{"compound": "hexagonal tantalum diboride", "experiment": "shear modulus 228 GPa (powder), Young's modulus 551 GPa (powder)", "method": "rVV10", "effective isotropic shear modulus μ [GPa]": 191, "isotropic Young's modulus [GPa]": 474, "isotropic Poisson ratio ν": 0.238, "elastic constant C11 [GPa]": 588, "elastic constant C12 [GPa]": 141, "elastic constant C13 [GPa]": 210}
{"compound": "monoclinic Ni3Sn4", "space_group": "C2/m, no. 12", "experiment": "shear modulus 50 GPa (293 K, from Young's modulus and Poisson's ratio measured in compression), Young's modulus 133.3 GPa (293 K, static compression test), Poisson's ratio 0.33 (static compression test)", "method": "DFT (r2SCAN)", "effective isotropic shear modulus μ [GPa]": 55.4, "isotropic Young's modulus [GPa]": 143, "isotropic Poisson ratio ν": 0.289, "elastic constant C11 [GPa]": 201, "elastic constant C12 [GPa]": 71.4, "elastic constant C13 [GPa]": 70.7}
{"compound": "hP12-tungsten diboride", "space_group": "P63/mmc, no. 194", "method": "revTPSS", "effective isotropic shear modulus μ [GPa]": 240, "isotropic Young's modulus [GPa]": 584, "isotropic Poisson ratio ν": 0.215, "elastic constant C11 [GPa]": 623, "elastic constant C12 [GPa]": 156, "elastic constant C13 [GPa]": 202}
{"compound": "chalcopyrite copper aluminum sulfide", "method": "OFR2", "effective isotropic shear modulus μ [GPa]": 35.9, "isotropic Young's modulus [GPa]": 95.2, "isotropic Poisson ratio ν": 0.323, "elastic constant C11 [GPa]": 118, "elastic constant C12 [GPa]": 72.5, "elastic constant C13 [GPa]": 76.0}
{"compound": "InNbO4", "space_group": "P2/c", "method": "vdW-DF-cx", "effective isotropic shear modulus μ [GPa]": 63.8, "isotropic Young's modulus [GPa]": 170, "isotropic Poisson ratio ν": 0.334, "elastic constant C11 [GPa]": 249, "elastic constant C12 [GPa]": 145, "elastic constant C13 [GPa]": 144}
{"compound": "wurtzite InN", "space_group": "P63mc", "experiment": "C12 104 GPa (wurtzite, 300 K); InN (P63mc): C11 225 GPa (film, grazing-incidence inelastic x-ray scattering), C13 108 GPa (film, grazing-incidence inelastic x-ray scattering)", "method": "r²SCANh", "effective isotropic shear modulus μ [GPa]": 59.6, "isotropic Young's modulus [GPa]": 157, "isotropic Poisson ratio ν": 0.321, "elastic constant C11 [GPa]": 234, "elastic constant C12 [GPa]": 115, "elastic constant C13 [GPa]": 95.6}
{"compound": "orthorhombic cesium lead tribromide", "space_group": "Pnma, no. 62", "experiment": "Young's modulus 15.8 GPa", "method": "HSE06+D3", "effective isotropic shear modulus μ [GPa]": 6.82, "isotropic Young's modulus [GPa]": 18.3, "isotropic Poisson ratio ν": 0.339, "elastic constant C11 [GPa]": 31.4, "elastic constant C12 [GPa]": 14.0, "elastic constant C13 [GPa]": 18.1}
{"compound": "NdScO3", "space_group": "Pnma", "method": "revTPSS", "effective isotropic shear modulus μ [GPa]": 84.8, "isotropic Young's modulus [GPa]": 218, "isotropic Poisson ratio ν": 0.284, "elastic constant C11 [GPa]": 277, "elastic constant C12 [GPa]": 111, "elastic constant C13 [GPa]": 128}
{"compound": "cubic niobium mononitride", "experiment": "shear modulus 165 GPa (Voigt average of elastic constants measured by neutron scattering), Young's modulus 400 GPa (sound velocity), Poisson's ratio 0.26 (sound velocity), C11 608 GPa (295 K, neutron scattering), C12 134 GPa (295 K, neutron scattering)", "method": "vdW-DF2", "effective isotropic shear modulus μ [GPa]": 98.8, "isotropic Young's modulus [GPa]": 263, "isotropic Poisson ratio ν": 0.331, "elastic constant C11 [GPa]": 540, "elastic constant C12 [GPa]": 121, "elastic constant C13 [GPa]": 121}
{"compound": "gadolinium orthoferrite (GdFeO3)", "method": "rev-vdW-DF2", "effective isotropic shear modulus μ [GPa]": 71.8, "isotropic Young's modulus [GPa]": 189, "isotropic Poisson ratio ν": 0.319, "elastic constant C11 [GPa]": 262, "elastic constant C12 [GPa]": 142, "elastic constant C13 [GPa]": 133}
{"compound": "ReO3-type scandium trifluoride", "method": "optB86b-vdW", "effective isotropic shear modulus μ [GPa]": 42.1, "isotropic Young's modulus [GPa]": 110, "isotropic Poisson ratio ν": 0.304, "elastic constant C11 [GPa]": 245, "elastic constant C12 [GPa]": 17.9, "elastic constant C13 [GPa]": 17.9}
{"compound": "titanium tin carbide MAX phase", "space_group": "P63/mmc, no. 194", "experiment": "shear modulus 83.9 GPa, Young's modulus 207.4 GPa, Poisson's ratio 0.24", "method": "SCAN", "effective isotropic shear modulus μ [GPa]": 102, "isotropic Young's modulus [GPa]": 250, "isotropic Poisson ratio ν": 0.222, "elastic constant C11 [GPa]": 286, "elastic constant C12 [GPa]": 90.0, "elastic constant C13 [GPa]": 79.0}
{"compound": "hcp lutetium", "experiment": "shear modulus 27.1 GPa (hcp, 300 K), Young's modulus 68.6 GPa (hcp, 300 K), Poisson's ratio 0.261 (hcp, 300 K), C11 86.23 GPa (single crystal, ultrasonic), C12 32 GPa (hcp, single crystal, 300 K), C13 28 GPa (single crystal, ultrasonic)", "method": "rVV10", "effective isotropic shear modulus μ [GPa]": 33.3, "isotropic Young's modulus [GPa]": 81.9, "isotropic Poisson ratio ν": 0.230, "elastic constant C11 [GPa]": 96.5, "elastic constant C12 [GPa]": 31.6, "elastic constant C13 [GPa]": 24.5}
{"compound": "chalcopyrite cadmium tin arsenide", "experiment": "Young's modulus 75 GPa", "method": "DFT-LDA", "effective isotropic shear modulus μ [GPa]": 25.9, "isotropic Young's modulus [GPa]": 67.8, "isotropic Poisson ratio ν": 0.310, "elastic constant C11 [GPa]": 81.7, "elastic constant C12 [GPa]": 48.6, "elastic constant C13 [GPa]": 48.5}
{"compound": "CuSiO3·H2O", "space_group": "R-3", "method": "rev-vdW-DF2", "effective isotropic shear modulus μ [GPa]": 39.2, "isotropic Young's modulus [GPa]": 103, "isotropic Poisson ratio ν": 0.311, "elastic constant C11 [GPa]": 146, "elastic constant C12 [GPa]": 68.4, "elastic constant C13 [GPa]": 57.5}
{"compound": "η-TiNi3", "space_group": "P63/mmc, no. 194", "method": "r²SCAN+D3", "effective isotropic shear modulus μ [GPa]": 113, "isotropic Young's modulus [GPa]": 291, "isotropic Poisson ratio ν": 0.283, "elastic constant C11 [GPa]": 387, "elastic constant C12 [GPa]": 154, "elastic constant C13 [GPa]": 127}
{"compound": "rocksalt europium(II) oxide", "experiment": "C11 192 GPa (78 K), C12 42.5 GPa (single crystal, 78 K, ultrasonic velocities)", "method": "vdW-DF3-opt2", "effective isotropic shear modulus μ [GPa]": 68.7, "isotropic Young's modulus [GPa]": 170, "isotropic Poisson ratio ν": 0.241, "elastic constant C11 [GPa]": 232, "elastic constant C12 [GPa]": 48.0, "elastic constant C13 [GPa]": 48.0}
{"compound": "tetragonal tetraberyllium boride", "space_group": "P4/nmm, no. 129", "experiment": "shear modulus 135 GPa (ceramic, contains BeO and BeB2 impurities and some porosity), Poisson's ratio 0.094 (ceramic, 1.5% voids)", "method": "RPBE", "effective isotropic shear modulus μ [GPa]": 145, "isotropic Young's modulus [GPa]": 320, "isotropic Poisson ratio ν": 0.101, "elastic constant C11 [GPa]": 357, "elastic constant C12 [GPa]": -11.3, "elastic constant C13 [GPa]": 53.5}
{"compound": "fcc platinum", "experiment": "shear modulus 62 GPa, Young's modulus 168 GPa (isotropic), Poisson's ratio 0.38 (fcc, commercial purity), C11 358 GPa (extrapolated to 0 K), C12 254 GPa (fcc)", "method": "DFT-LDA", "effective isotropic shear modulus μ [GPa]": 66.6, "isotropic Young's modulus [GPa]": 186, "isotropic Poisson ratio ν": 0.399, "elastic constant C11 [GPa]": 380, "elastic constant C12 [GPa]": 272, "elastic constant C13 [GPa]": 272}
{"compound": "B1 magnesium sulphide", "method": "hybrid DFT (HSE06)", "effective isotropic shear modulus μ [GPa]": 56.0, "isotropic Young's modulus [GPa]": 136, "isotropic Poisson ratio ν": 0.215, "elastic constant C11 [GPa]": 150, "elastic constant C12 [GPa]": 44.4, "elastic constant C13 [GPa]": 44.4}
{"compound": "fcc Ca", "space_group": "Fm-3m", "experiment": "shear modulus 7.5 GPa (fcc), Young's modulus 20 GPa (fcc), Poisson's ratio 0.305, C11 27 GPa, C12 18.22 GPa (inelastic neutron scattering)", "method": "AM05", "effective isotropic shear modulus μ [GPa]": 8.27, "isotropic Young's modulus [GPa]": 21.4, "isotropic Poisson ratio ν": 0.295, "elastic constant C11 [GPa]": 22.7, "elastic constant C12 [GPa]": 14.8, "elastic constant C13 [GPa]": 14.8}
{"compound": "gadolinium aluminate perovskite", "space_group": "Pnma, no. 62", "experiment": "shear modulus 120 GPa (perovskite, isotropic aggregate)", "method": "vdW-DF-cx", "effective isotropic shear modulus μ [GPa]": 116, "isotropic Young's modulus [GPa]": 291, "isotropic Poisson ratio ν": 0.252, "elastic constant C11 [GPa]": 292, "elastic constant C12 [GPa]": 120, "elastic constant C13 [GPa]": 123}
{"compound": "orthorhombic BaV2O6·H2O", "space_group": "P212121, no. 19", "method": "AM05", "effective isotropic shear modulus μ [GPa]": 15.2, "isotropic Young's modulus [GPa]": 37.9, "isotropic Poisson ratio ν": 0.243, "elastic constant C11 [GPa]": 53.2, "elastic constant C12 [GPa]": 21.1, "elastic constant C13 [GPa]": 15.1}
{"compound": "cubic cobalt triphosphide", "space_group": "Im-3, no. 204", "method": "rVV10", "effective isotropic shear modulus μ [GPa]": 112, "isotropic Young's modulus [GPa]": 264, "isotropic Poisson ratio ν": 0.177, "elastic constant C11 [GPa]": 295, "elastic constant C12 [GPa]": 56.9, "elastic constant C13 [GPa]": 56.9}